Computed values

InCrO3 (R3c, no. 161), +1% biaxial strain in the (11-20) plane by PET-OMat-S (machine-learned potential) → volume 11.7 Å³ per atom
Ga3SbAs2 (I-4m2, no. 119) by PET-OMat-S (machine-learned potential) → volume 25.8 Å³ per atom
CsSb2Se6 (Fd-3m, no. 227), at 3 GPa by PBE → density of states within about 0.4 eV of the Fermi level 0.481 states/eV per atom
Sn2CO2 (I-4m2, no. 119) by PBE+D3(BJ) → density 6.419 g/cm³, mean distance to the nearest neighbour 2.049 Å, lattice constant a 3.508 Å, lattice constant c 11.83 Å, mean distance from the Sn site to its 4 nearest neighbours 2.090 Å
HfZr6TiN8 (P2/m, no. 10), -1.5% uniaxial strain along [010] by SevenNet-l3i5 (machine-learned potential) → energy relative to the unstrained cell 2.515 meV/atom, uniaxial stress, positive in tension -4.539 GPa
InB2N2P (P3m1, no. 156) by rev-vdW-DF2 → formation energy -0.47 eV per atom
GaBP2 (P-4m2, no. 115) by r2SCAN → shear modulus (Hill average) 91.21 GPa, Young's modulus (Hill average) 218.1 GPa, elastic constant C11 247.1 GPa, elastic constant C12 32.51 GPa, elastic constant C13 69.66 GPa
AgAl3 (I4/mmm) by EAM (force field) → volume 16.7 Å³ per atom
YTaO4 (Pmma) by PET-OMAD-S (machine-learned potential) → volume 22.0 Å³ per atom [observed: YTaO4 (P2/c): volume 12.25 Å³/atom (diffraction)]
GdScO3 (P3m1, no. 156) by LAK → theoretical band gap 4.03 eV
CsNaCl2 (Cmcm, no. 63) by PBEsol → formation energy -1.90 eV per atom
chalcopyrite CuGaTe2 (I-42d, no. 122), -1.6% biaxial strain in the (001) plane by PBE → energy relative to the unstrained cell 3.073 meV/atom, mean in-plane stress, positive in tension -1.122 GPa
ZrTiGe2 (R-3m, no. 166), +1.6% uniaxial strain along [0001] by rev-vdW-DF2 → volume 19.1 Å³ per atom
La2RuAlO6 (P4/mmm, no. 123) by PBE (remark: doubtful) → largest spin moment on one atom 0.000 μB
Pt2SeTe3 (C2/m, no. 12) by r2SCAN (remark: doubtful: it includes the strain energy of another functional's geometry) → formation energy -0.42 eV per atom
GaIn4P4As (R3m, no. 160) by SCAN (remark: doubtful: it includes the strain energy of another functional's geometry) → formation energy -0.32 eV per atom